First-principles data

With evGW0@r2SCAN, we obtain for SiZr₂TiO₈ (Cmm2, No. 35) a calculated minimum direct band gap of 4.431 eV. With HISS, we obtain for Sn₂HfS₅Se (P3m1, No. 156) a calculated minimum direct band gap of 2.267 eV. Measurements on PbF2 (Fm-3m) find a band gap of 5.84 eV (298 K, reflectance). With HSE06, we obtain for PbF₂ (P4₂/mnm, No. 136) a calculated minimum direct band gap of 5.146 eV. With r2SCAN, we obtain for ordered K₁.₅Na₀.₅Mo₀.₅W₀.₅O₄ (P3m1, No. 156) (-0.5% axial strain in the [112̄0] direction) a calculated minimum direct band gap of 5.050 eV. Calculations on CuYBaSe₃ (Cmcm, No. 63) ((001) in-plane biaxial strain of -2%) with HSE06 yield a calculated minimum direct band gap of 2.050 eV. With HSE06, we obtain for ordered Sr₀.₅Ca₀.₅S (P4/mmm, No. 123) ((001) in-plane biaxial strain of +1.5%) a calculated minimum direct band gap of 3.436 eV. With TASK, we obtain for Al₂SrC₂ (P3̄m1, No. 164) (+1% biaxial strain in (0001), no Poisson relaxation) a calculated minimum direct band gap of 2.159 eV. Calculations on CdPbBr₂I₂ (C2/m, No. 12) (shear strain of +3.38% between the [010] and [001] directions) with LDA yield a calculated minimum direct band gap of 2.562 eV. Calculations on ordered In₀.₅Ga₀.₅BN₂ (I4̄2m, No. 121) with PBEsol yield a calculated minimum direct band gap of 1.954 eV. Calculations on AlZn₂NaS₄ (I4̄2m, No. 121) with HSE06 yield a calculated minimum direct band gap of 3.585 eV, a polycrystalline shear modulus in the Voigt-Reuss-Hill approximation of 22.85 GPa, a modulus of elasticity (Hill average) of 60.99 GPa, a single-crystal elastic constant C11 of 87.37 GPa, a single-crystal elastic constant C12 of 49.68 GPa and a single-crystal elastic constant C13 of 52.75 GPa. Calculations on Zn2SnGeN4 (I-4) with PBEsol0+SOC yield a calculated minimum direct band gap of 2.631 eV. Calculations on ordered Mg₀.₅Zn₀.₅SiAs₂ (Pc, No. 7) with HSE06 yield a calculated minimum direct band gap of 1.891 eV. With DD-PBE0, we obtain for La₂H₂ClI₃ (P3m1, No. 156) a calculated minimum direct band gap of 4.809 eV. With HSE06, we obtain for NaO (P63/mmc) a calculated minimum direct band gap of 3.891 eV. Calculations on ordered AuBr₀.₅I₀.₅ (P4̄2₁m, No. 113) (-1% axial strain in the [110] direction) with HSE06+D3(BJ) yield a calculated minimum direct band gap of 2.656 eV, a total energy per atom referenced to zero strain of 0.167 meV/atom and a stress along the uniaxial loading direction (positive for tension) of -0.191 GPa. Calculations on β-KrF₂ (P4₂/mnm, No. 136) (P = 1 GPa) with r2SCAN yield a calculated minimum direct band gap of 3.430 eV. When Cu3N (Pm-3m) is measured, the smallest direct gap is 1.77 eV (direct Tauc gap, N-rich film sputtered in N2+Ar at 3.5 Pa, surface oxidised, transmission). Calculations on Cu3N (Pm-3m) with OFR2 (remark: doubtful: the gap is so narrow that the bands may be crossed or inverted) yield a calculated minimum direct band gap of 0.670 eV. Calculations on AgCuSc₂Se₄ (Cm, No. 8) (P = 3 GPa) with HSE06 yield a calculated minimum direct band gap of 1.724 eV. With HSE06, we obtain for InZnAgSe₃ (Cm, No. 8) (with the lattice vectors of AgCdInSe₃) a calculated minimum direct band gap of 0.812 eV. Calculations on ordered NaIn₀.₅Ga₀.₅S₂ (I4̄, No. 82) with r2SCAN+D3(BJ) yield a calculated minimum direct band gap of 2.866 eV. With HSE06+D3(BJ), we obtain for CuCN (P6mm, No. 183) (with the lattice vectors of AuCN) a calculated minimum direct band gap of 3.106 eV. Calculations on ordered CdS₀.₂₅Se₀.₂₅Te₀.₅ (P4̄2m, No. 111) with HSE06 yield a calculated minimum direct band gap of 1.327 eV. With r2SCANh, we obtain for GaTaF₆ (Fm3̄m, No. 225) a calculated minimum direct band gap of 5.364 eV. With HSE06+D3, we obtain for Sr2TeBr2 (R-3m) (+2.25% uniaxial strain along [0001]) a calculated minimum direct band gap of 3.997 eV, a total energy per atom referenced to zero strain of 0.615 meV/atom and a stress along the uniaxial loading direction (positive for tension) of 0.264 GPa. In experiments on In0.5Al0.5N (alloy, wurtzite, P63mc), the optical gap is 2.56 eV (film, sputtered on sapphire, degenerate n-type 10^20-10^21 cm-3, Burstein-Moss shifted). With TASK, we obtain for ordered In₀.₅Al₀.₅N (R3̄m, No. 166) a calculated minimum direct band gap of 3.482 eV. With r2SCAN, we obtain for ZnBaO₂ (Cmcm, No. 63) ((010) in-plane biaxial strain of +2%) a calculated minimum direct band gap of 2.734 eV. With r2SCAN+D3(BJ), we obtain for Sb₂ZrO₅ (Cmc2₁, No. 36) a calculated minimum direct band gap of 2.705 eV. With r2SCAN+D3(BJ), we obtain for AlGaInYSb₄ (Pm, No. 6) a calculated minimum direct band gap of 0.672 eV. With HSE06, we obtain for CdK₂Cl₂Br₂ (I4/mmm, No. 139) (with the lattice vectors of Rb₂CdCl₂Br₂) a calculated minimum direct band gap of 4.135 eV. With GW (G0W0@HSE06), we obtain for NbRhSn (F-43m) a calculated minimum direct band gap of 1.541 eV. With SCAN, we obtain for ordered Si₀.₅Ge₀.₁Sn₀.₄ (I4̄m2, No. 119) a calculated minimum direct band gap of 0.456 eV. Calculations on HfZrSnSe6 (P312) (-1% biaxial strain in the (0001) plane) with HSE06+D3(BJ) yield a calculated minimum direct band gap of 0.656 eV, a ⟨σ_∥⟩ (tension positive) of -1.514 GPa and a total energy per atom referenced to zero strain of 2.427 meV/atom.